DFT results

tetragonal Pd2SrAsP in #107 was studied in LAK, where its density of electronic states g(E) within roughly 0.2 eV on either side of the Fermi level equals 0.374 states/eV per atom. A15 Mo3Ga in Pm-3n was studied in DFT (LDA), where its density of electronic states g(E) within roughly 0.2 eV on either side of the Fermi level equals 0.459 states/eV per atom. Cu2NiSn in F-43m (at 10 GPa) was studied in LDA (VWN), where its density of electronic states g(E) within roughly 0.2 eV on either side of the Fermi level equals 0.364 states/eV per atom and its ⟨vF⟩ equals 8.799 10⁵ m/s. Within DFT (r2SCAN), trigonal ZrHf2Se4Te2 in #156 (+2% biaxial strain in the (0001) plane, other dimensions held) is found to have a density of electronic states g(E) within roughly 0.2 eV on either side of the Fermi level of 0.188 states/eV per atom. AuCu2 in P-3m1 (-3% uniaxial strain along [0001]) was studied in rev-vdW-DF2, where its density of electronic states g(E) within roughly 0.2 eV on either side of the Fermi level equals 0.288 states/eV per atom and its ⟨vF⟩ equals 10.61 10⁵ m/s. Within DFT (PBE), bcc Fe in Im-3m is found to have a density of electronic states g(E) within roughly 0.2 eV on either side of the Fermi level of 0.970 states/eV per atom, a ⟨vF⟩ of 3.972 10⁵ m/s, a spin polarization around the Fermi energy of 46.40 %, a G_VRH of 84.69 GPa, a c11 of 278.1 GPa and a largest on-site spin moment of 2.167 μ_B. Experiment gives it a shear modulus of 82 GPa (α bcc), a C11 of 242 GPa (α, single crystal, 293 K, ultrasonic) and an ordered moment of 2.22 μB (bcc, for Fe, polarised neutron diffraction). Within DFT (PBEsol), orthorhombic NiCrF4 in #65 (remark: not the ground state) is found to have a density of electronic states g(E) within roughly 0.2 eV on either side of the Fermi level of 0.652 states/eV per atom and a spin polarization around the Fermi energy of -50.54 %. tetragonal AgPtMg2 in #123 (+1.8% shear strain between [100] and [001]) was studied in DFT (PBEsol), where its density of electronic states g(E) within roughly 0.2 eV on either side of the Fermi level equals 0.331 states/eV per atom, its ⟨vF⟩ equals 7.943 10⁵ m/s and its shear stress τ equals 1.295 GPa. rhombohedral GeSi3C in #160 (+3.6% biaxial strain in the (0001) plane, other dimensions held) was studied in GFN1-xTB (tight binding), where its density of electronic states g(E) within roughly 0.2 eV on either side of the Fermi level equals 0.083 states/eV per atom, its strain energy equals 30.06 meV per atom and its average in-plane stress (σxx + σyy)/2 (tensile > 0) equals 7.403 GPa. orthorhombic NiZrSi2 in #26 (+1.5% biaxial strain in the (100) plane) was studied in DFT (r2SCAN), where its density of electronic states g(E) within roughly 0.2 eV on either side of the Fermi level equals 0.536 states/eV per atom, its strain energy equals 6.015 meV per atom and its average in-plane stress (σxx + σyy)/2 (tensile > 0) equals 4.298 GPa. Within DFT (r2SCAN), orthorhombic MoTi3N2 in #44 (-1% biaxial strain in the (100) plane) (remark: doubtful: the average over energy may be far from the value at the Fermi level itself, and can even change the other way) is found to have a density of electronic states g(E) within roughly 0.2 eV on either side of the Fermi level of 0.622 states/eV per atom. tetragonal WTaC2 in #123 was studied in DFT (r2SCAN), where its density of electronic states g(E) within roughly 0.2 eV on either side of the Fermi level equals 0.385 states/eV per atom, its ⟨vF⟩ equals 8.688 10⁵ m/s, its G_VRH equals 215.0 GPa, its VRH-averaged elastic modulus E equals 538.0 GPa, its c11 equals 631.1 GPa and its c12 equals 274.5 GPa. orthorhombic BiAs3Se2Te4 in #44 (on the lattice of BiP3Se2Te4) was studied in SCAN, where its density of electronic states g(E) within roughly 0.2 eV on either side of the Fermi level equals 0.501 states/eV per atom. orthorhombic AlCuAgPt in #47 (-0.5% uniaxial strain along [010]) was studied in DFT (LDA), where its density of electronic states g(E) within roughly 0.2 eV on either side of the Fermi level equals 0.374 states/eV per atom and its ⟨vF⟩ equals 7.161 10⁵ m/s. Within MS2, cubic HgPd2Ti in #225 is found to have a density of electronic states g(E) within roughly 0.2 eV on either side of the Fermi level of 0.725 states/eV per atom and a ⟨vF⟩ of 4.131 10⁵ m/s. Within revTPSS, tetragonal Ni3Co3FeMn in #115 (+2% biaxial strain in the (001) plane) is found to have a density of electronic states g(E) within roughly 0.2 eV on either side of the Fermi level of 0.942 states/eV per atom, a spin polarization around the Fermi energy of -39.83 % and a largest on-site spin moment of 3.115 μ_B. Within SCAN, AlBSb2 in R3m is found to have a density of electronic states g(E) within roughly 0.2 eV on either side of the Fermi level of 0.024 states/eV per atom. monoclinic FeAu3 in #12 was studied in DFT (PBE), where its density of electronic states g(E) within roughly 0.2 eV on either side of the Fermi level equals 0.730 states/eV per atom, its ⟨vF⟩ equals 3.827 10⁵ m/s, its spin polarization around the Fermi energy equals -63.43 % and its largest on-site spin moment equals 3.038 μ_B. In the lab, FeAu3 (alloy, Fm-3m) shows an ordered moment of 3 μB (for Fe, SQUID magnetometry). Li2AuP in P63/mmc was studied in PBE+D4, where its density of electronic states g(E) within roughly 0.2 eV on either side of the Fermi level equals 0.070 states/eV per atom. Within DFT (PBEsol), orthorhombic SnMg3Se2Te2 in #47 (+2.25% uniaxial strain along [001]) is found to have a density of electronic states g(E) within roughly 0.2 eV on either side of the Fermi level of 0.070 states/eV per atom, a strain energy of 3.010 meV per atom and a stress along the uniaxial loading direction (positive for tension) of 1.725 GPa. orthorhombic NiRu3 in #71 (at 1.5 GPa) was studied in vdW-DF-cx, where its density of electronic states g(E) within roughly 0.2 eV on either side of the Fermi level equals 1.143 states/eV per atom and its ⟨vF⟩ equals 3.406 10⁵ m/s. Within DFT (PBE), rhombohedral Nb2TaC3 in #155 (+3% uniaxial strain along [0001], other dimensions held) is found to have a density of electronic states g(E) within roughly 0.2 eV on either side of the Fermi level of 0.836 states/eV per atom. CrPd3 in R-3m was studied in vdW-DF (remark: not the ground state), where its density of electronic states g(E) within roughly 0.2 eV on either side of the Fermi level equals 1.221 states/eV per atom, its ⟨vF⟩ equals 3.129 10⁵ m/s, its spin polarization around the Fermi energy equals 28.25 % and its largest on-site spin moment equals 1.675 μ_B. orthorhombic Mo2NbTi in #44 (+2.4% biaxial strain in the (001) plane, other dimensions held) was studied in DFT (LDA), where its density of electronic states g(E) within roughly 0.2 eV on either side of the Fermi level equals 0.949 states/eV per atom.